Simulation summary

Al3GaP2As2 (Fmm2) | GGA-PBE | formation energy -0.51 eV per atom
ordered Al0.125In0.125Ga0.75N (Cm, monoclinic) | PET-MAD-S 1.6+D3(BJ) (machine-learned potential) | formation energy -0.75 eV per atom
orpiment (As2S3), two-dimensional crystal, thickness of 2 layers | HSE06@PBE | calculated band gap 2.96 eV; vs experiment: bulk As2S3 (monoclinic, P21/c): band gap = 2.5 eV
MnP-type PdSi (Pnma), (010) surface, 6.9 Å film | GGA-PBE | surface energy 1.31 J/m²
GeSi3C3Sn (P3m1), (11-20) surface, 5.0 Å film | PET-OMAD-S (machine-learned potential) | surface energy 1.31 J/m²
Li2MnFeV2O8 (C2/m, monoclinic), neutral oxygen vacancy (Vac_O) (next to 1 Fe, 1 Li and 1 V), cell size N_atoms = 42 | GGA-PBEsol | mean outward shift of the defect site's first shell of neighbours 0.018 Å | largest shift of a host atom 0.135 Å
BiSb5Se3Te6 (Cm, monoclinic), neutral interstitial copper atom (Cu_i), cell size N_atoms = 45 | r2SCAN+D3(BJ) | largest shift of a host atom 0.114 Å
InGa3Se3S (P3m1), I substituting for Se (site 1 of 3), 1 in 12 | DFT-LDA (remark: doubtful: it includes the strain energy of another functional's geometry) | substitution energy 0.93 eV
cuprite Cu2O(111) surface, film 4.9 angstroms in thickness | GGA-PBE | ionization energy 5.22 eV; vs experiment: ionisation energy = 5.78 eV ((111) face, 90 K, 6 eV laser photoemission)
ordered W0.5Mo0.5S2 (Cm, monoclinic), two-dimensional crystal, thickness of 2 layers | HSE06@PBE (remark: doubtful) | ionization energy 5.56 eV
ordered Sn0.2Ge0.8 (Cm, monoclinic), neutral tin vacancy (V_Sn), 30-atom host supercell, Ge-rich regime | PET-MAD-S 1.6 (machine-learned potential) | formation energy 2.68 eV
ordered Na0.5Li0.5NbO3 (R3, rhombohedral) | HSE06 hybrid DFT | calculated band gap 4.51 eV
CsBiF6(11-20) surface (R-3, rhombohedral), film 4.1 angstroms in thickness | PBE+D3(BJ) | ionization energy 9.36 eV
In2Ga2Se3Te (P3m1), neutral In vacancy (next to 1 Ga and 3 Te), 32-atom cell, from the pure elements | PBE+D3(BJ) | formation energy 1.09 eV
ordered SnS0.5Se0.5(11-20) surface (R-3m, rhombohedral), film 10.5 angstroms in thickness | GGA-PBE | work function 4.21 eV
Nb2WCrN2 (P4mm), (110) surface, 8.7 Å film | GGA-PBE (remark: doubtful) | mean distance to the nearest neighbour 2.077 Å | distance between the film's outermost nuclei 6.923 Å | shortest distance between two atoms 1.935 Å
ordered Cd0.5Zn0.5O (P3m1, trigonal) | GGA-PBEsol | volume 13.9 Å³ per atom
MgPt2Al (P21), (001) surface, 10.0 Å film | PET-OMat-S (machine-learned potential) | surface energy 1.18 J/m²
ordered Zr0.25Ti0.75N (Pm-3m, cubic), neutral titanium vacancy (V_Ti), cell size N_atoms = 32 | r2SCAN meta-GGA | density of states within about 0.4 eV of the Fermi level 0.410 states/eV per atom
rock-salt NaI(110) surface, film 9.1 angstroms in thickness | GGA-PBE (remark: doubtful: it includes the strain energy of another functional's geometry) | surface energy 0.18 J/m²
GeAlAsSe(110) surface (P4/mmm, tetragonal), film 8.2 angstroms in thickness | rVV10 (remark: doubtful: it includes the strain energy of another functional's geometry) | surface energy 0.44 J/m²
C (Fmmm, orthorhombic), two-dimensional crystal, thickness of 2 layers | AIREBO (force field) (remark: doubtful: it includes the strain energy of another functional's geometry) | cleavage energy 0.31 J/m²
PtGe4 (P4/nbm), (101) surface, 7.6 Å film | GGA-PBEsol | density of states within about 0.2 eV of the Fermi level 0.300 states/eV per atom
SrIn2Al2 (Imm2, orthorhombic) | PET-OMat-S (machine-learned potential) | lowest optical phonon at the zone centre (negative if imaginary) 27.11 cm⁻¹